DFT results

Fe2Co3Si (iron cobalt silicide) (Cmmm, no. 65) by r²SCAN -> magnetization M 1.79 Bohr magnetons per atom
CaGa6 (P4/mmm) by r²SCAN -> magnetization M 0.00 Bohr magnetons per atom
MnFePd6 (P4/mmm) by r²SCAN -> bulk modulus 175 GPa
Tc3P (technetium phosphide) (I-42m, no. 121) by r²SCAN -> shear elastic modulus 99 GPa, Young modulus 265 GPa
CuInTe2 (copper indium telluride) (I-42d, no. 122) by r2SCAN+rVV10 -> density ρ 6.03 g cm⁻³, E_hull (compound itself excluded from the hull) -29 meV atom⁻¹, cohesion energy 3.26 eV/atom [observed: density = 6.1 g/cm³ (chalcopyrite), cohesive energy = 2.78 eV per atom (heat of atomization)]
orthorhombic YLaO3 by HSE06 -> magnetization M 0.00 Bohr magnetons per atom
NaInS2 (sodium indium sulfide) (R-3m, no. 166) by the relaxation of a second structure type (r2SCAN) -> ΔE_g (DFT) on going to the chalcopyrite phase 0.21 eV, relative volume change on going to the chalcopyrite phase 26.2 %
Bi12ZrO20 (I23) by HSE06 -> computed minimum direct band gap 3.85 eV
RuIr intermetallic (P-6m2, no. 187), (10-12) face by r²SCAN -> specific surface energy 3.17 J m⁻²
Ti3SnC (Cmcm) by r²SCAN -> magnetization M 0.00 Bohr magnetons per atom
LaIrO5 (lanthanum iridium oxide) (P-1, no. 2) by r²SCAN -> bulk modulus 68 GPa
MnFe3Si4 (R3) by the RPA on formation and cohesion (on r2SCAN's orbitals) (remark: from α-Mn) -> ΔE_f^RPA -0.306 eV/atom
KFe2S3 (potassium iron sulfide) (Cmcm, no. 63) by r²SCAN -> average volume per atom 23.0 A^3/atom [observed: volume = 22.56 Å³/atom (diffraction)]
Cr6Ni16Si7 (Fm-3m) by r²SCAN -> average volume per atom 11.6 A^3/atom
double perovskite MoFeBa2O6 (Fm-3m, no. 225) by r²SCAN -> maximum local magnetic moment 3.74 μB, J_s 0.36 T, absolute value of the spin polarization at E_F 100 %, E(lowest non-FM order) − E(FM) 34 meV per magnetic atom [observed: ordered moment = 4.1 μB (for Fe, 10 K, neutron powder diffraction), saturation moment per atom = 0.36 μB (powder, SQUID magnetometry)]
CrBiTeO6 (P-31c, no. 163) by PBEsol+DMFT at 600 K -> magnetic-ion contribution to the states at the poorer edge of the DMFT gap (0 if there is no gap or a wide band sets it) 50 %
La2GdO3 (P-3m1), (10-11) surface by r²SCAN -> work function φ 2.63 eV
(021)-oriented As4Se4 surface (P21/c, no. 14) by r2SCAN+rVV10 -> ionization potential (IP) 5.40 eV
Cd2SnSiP4 (I-4) by HSE06 -> computed energy gap 1.96 eV
CdCu2GeTe2Se2 (Fmm2, no. 42) by HSE06 -> computed minimum direct band gap 0.58 eV, computed band gap with SOC 0.46 eV
orthorhombic InYO3 by the RPA on formation and cohesion (on r2SCAN's orbitals) (remark: from fcc In) -> ΔE_f^RPA -2.85 eV/atom
BaSiP2 (C2/c, no. 15) by a calculation of effective masses (r2SCAN on HSE06's structure, without spin-orbit coupling) -> electron effective mass in the lightest direction 0.32 mₑ, m*_e along the heaviest axis 0.90 mₑ, electron effective mass for density of states calculations 0.44 mₑ, vertical energy gap from the conduction band edge to the next band up 0.72 eV, smallest vertical gap to the next band up among states near the conduction band edge 0.28 eV, energy separation between the CBM and the opposite-spin conduction band edge 0.00 eV
Mg3WN4 (magnesium tungsten nitride) (Pmn21, no. 31) by r²SCAN -> density ρ 5.07 g cm⁻³, E_hull (compound itself excluded from the hull) -149 meV atom⁻¹, cohesion energy 5.11 eV/atom
Bi2SiO5 (Cmc21, no. 36) by r²SCAN -> density ρ 7.82 g cm⁻³, E_hull (compound itself excluded from the hull) 11 meV atom⁻¹, cohesion energy 4.89 eV/atom